Calculated properties

optB86b-vdW gives monoclinic Bi2Te5 [C2/m, no. 12] a calculated bandgap energy of 0.0 eV.
HSE06+D3(BJ) predicts that Se4O9 [R-3] (-1% biaxial strain in the (0001) plane) has a calculated bandgap energy of 3.2 eV.
DSH gives ScAl2B2N5 [Imm2] (on the lattice of GaAl2B2N5) a calculated bandgap energy of 3.6 eV.
HSE06+D3(BJ) predicts that rhombohedral SSbYZn [R-3m, no. 166] has a calculated bandgap energy of 0.9 eV.
PBEsol+DMFT predicts that NbMoSeTe3 [P3m1] has a calculated bandgap energy of 0.0 eV.
DD-RSH-CAM predicts that triclinic F3GaRb [P-1, no. 2] has a calculated bandgap energy of 9.1 eV.
DFT-HSE06 gives hexagonal silver(I) fluoride [P63/mmc, no. 194] (+2.4% biaxial (0001) strain at constant perpendicular cell length) (remark: doubtful: it relaxed to a cell whose proportions differ from the given one's by over 8%) a calculated bandgap energy of 1.7 eV. Measurements on unstrained AgF (phase not stated) find a band gap of 2.8 eV (single crystal, indirect).
rev-vdW-DF2 gives LaMn2SbAs [Cmcm] a calculated bandgap energy of 0.0 eV.
DFT-HSE06 predicts that monoclinic tritin tetroxide [P21/c, no. 14] (+3.6% biaxial strain parallel to (100)) has a calculated bandgap energy of 2.7 eV. Experiment gives Sn3O4 (P21/c) a band gap of 2.61 eV (nanostructure, diffuse reflectance).
DFT-HSE06 predicts that anticotunnite lithia has a calculated bandgap energy of 7.4 eV. Experiment gives Li2O (Fm-3m) a band gap of 8.0 eV.
vdW-DF3-opt2 gives monoclinic PPb [C2/m, no. 12] a calculated bandgap energy of 0.0 eV.
M11 gives triclinic Ag4O3S3 [P1, no. 1] a calculated bandgap energy of 5.2 eV.
DFT-HSE06 predicts that monoclinic Mo2SSe3Te2W [Cm, no. 8] has a calculated bandgap energy of 1.4 eV.
HISS gives Y2Ag2Se3S [Cm] a calculated bandgap energy of 3.1 eV.
AM05 gives cubic aluminum antimonide (+1.5% biaxial strain parallel to (110)) a calculated bandgap energy of 1.0 eV. Experimentally, unstrained AlSb (F-43m) has a band gap of 1.62 eV (300 K).
LAK gives tetragonal PdPt6Ti [P4/mmm, no. 123] (-2% biaxial strain parallel to (001)) a calculated bandgap energy of 0.0 eV.
DFT-HSE06 gives trigonal AlAs2Ga5P4 [P3m1, no. 156] (uniaxial strain ∥ [11-20]: -1%) a calculated bandgap energy of 1.0 eV.
r2SCANh gives rhombohedral ordered Cd0.75Hg0.25S0.5Se0.5 [R3m, no. 160] (+3% biaxial (10-10) strain at constant perpendicular cell length) a calculated bandgap energy of 1.0 eV.
r2SCAN+rVV10 gives orthorhombic PbSi2Sn3 [Imm2, no. 44] a calculated bandgap energy of 0.0 eV.
GAM gives trigonal ordered In0.5Ga0.5As0.75Sb0.25 [P3m1, no. 156] (under 1.5 GPa pressure) a calculated bandgap energy of 0.0 eV.
evGW0@r2SCAN predicts that tetragonal ordered Al2CS0.5Se0.5 [I-4, no. 82] (shear strain of +1.8% between the [100] and [001] directions) has a calculated bandgap energy of 2.5 eV.
DFT-HSE06 predicts that CsKSeS [P3m1] has a calculated bandgap energy of 2.2 eV.
DFT-HSE06 gives trigonal Br6GaGeRb [P312, no. 149] a calculated bandgap energy of 2.9 eV.
vdW-DF3-opt2 predicts that rhombohedral ordered Cd0.2Mg0.8S0.8Se0.2 [R3m, no. 160] has a calculated bandgap energy of 1.6 eV.